Simulation summary

According to HSE06 hybrid DFT, silver orthothiophosphate (Pmn2_1, No. 31) has an average volume per atom of 22 A^3/atom. Measurements on it find a volume of 21.32 Å³/atom (diffraction). At the r2SCAN meta-GGA level, LiZr2O2N (P-3m1, No. 164) shows an average volume per atom of 11 A^3/atom. At the r2SCAN meta-GGA level, Ru4GaAl4Ge (Pmm2, No. 25) shows an average volume per atom of 14 A^3/atom. According to r2SCAN meta-GGA, RbNa2PO4 (I-42m, No. 121) has an average volume per atom of 15 A^3/atom.